* Ta7Mo in Cmmm, -2.4% biaxial strain in the (010) plane, other dimensions held: DFT (PBEsol) (remark: without LO-TO splitting) highest Γ-point phonon frequency 219 1/cm
* CoNi3 in I4/mmm: r2SCAN+SOC N(E) within ~0.2 eV of E_F 1.155 states/eV per atom, largest on-site spin moment 1.929 Bohr magnetons, max. abs. orbital moment on a single atom 0.083 Bohr magnetons [measured: CoNi3 (Fm-3m): ordered moment 1.9 μB (for Co, neutron diffraction)]
* Sc3AlN4 in I4/mmm, +1% biaxial strain in the (001) plane, other dimensions held: hybrid DFT (HSE06) theoretical E_gap 1.43 eV
* Mg3ZnSe4 in Amm2, +1% isotropic strain within the (010) plane: CHGNet 0.3.0 (machine-learned potential) cell volume per atom 27.4 A^3/atom
* Mo2Ge in P4/nmm: WC N(E) within ~0.2 eV of E_F 0.838 states/eV per atom
* PdB in P-3m1: DFT (PBEsol) theoretical E_gap 0.00 eV
* In7NP6 in R3m: SevenNet-l3i5 (machine-learned potential) elastic stiffness constant C44 30.39 GPa, Poisson's ratio ν_H in the Hill approximation 0.276, H_V (empirical estimate) 5.005 GPa, longitudinal wave speed c_L in a polycrystal 4.713 km/s, v_t (polycrystal) 2.623 km/s, Debye temperature Θ_D from the average sound velocity 298.6 K
* HgPb3Sn2Te6 in C2/m: PET-OMAD-S (machine-learned potential) (remark: without LO-TO splitting) highest Γ-point phonon frequency 112 1/cm
* Sn5Si2C in P3m1, under 8 GPa pressure: hybrid DFT (HSE06) softest optical mode frequency at q = 0 (negative if unstable) 24.21 1/cm
* CaLaAg2 in Fm-3m: TPSS theoretical E_gap 0.00 eV
* cinnabar cadmium telluride in P3_121: PET-MAD-S 1.6 (machine-learned potential) cell volume per atom 31.4 A^3/atom [measured: CdTe (F-43m): volume 34.01 Å³/atom (diffraction)]
* Sr3CaF8 in I4/mmm: DFT (PBEsol) softest optical mode frequency at q = 0 (negative if unstable) 118.8 1/cm
* Heusler MnCo2Si in Fm-3m, +1% biaxial strain parallel to (001), zero out-of-plane strain: PBEsol+DMFT largest lasting magnetic moment of any d shell in the paramagnetic regime 3.332 Bohr magnetons, highest instantaneous on-site magnetic moment of the d electrons 3.527 Bohr magnetons
* PtPdSi4 in P4/mmm, at 10 GPa: DFT (r2SCAN) (remark: without LO-TO splitting) highest Γ-point phonon frequency 454 1/cm
* BaZnSn in C2/m: r2SCAN+SOC N(E) within ~0.2 eV of E_F 0.137 states/eV per atom
* Ga2Al2PAs3 in Fmm2, +1.5% isotropic strain within the (001) plane: B1WC theoretical E_gap 1.92 eV